DFT results

Zr$_{3}$Ti$_{4}$N$_{7}$ in C2/m; PBEsol; a-axis length: 10.25 Å; b: 3.088 Å; c-axis length: 9.285 Å; mass per unit volume: 6.398 g/cc; mean nearest-neighbour (NN) spacing: 2.137 Å; β (conventional cell): 95.78 degrees
ScMn$_{2}$NbO$_{6}$ in R3; PBE+U; a-axis length: 5.388 Å; c-axis length: 14.38 Å; vs measured: a = 5.326, c = 14.179 Å (synchrotron powder X-ray diffraction at room temperature)